rock salt lead monosulfide (biaxially strained by +2% in the (001) plane) was studied in PBEsol, where its volume equals 26.6 Å³/atom. In experiments on unstrained PbS (Fm-3m), the volume is 25.98 Å³/atom (200 K, diffraction).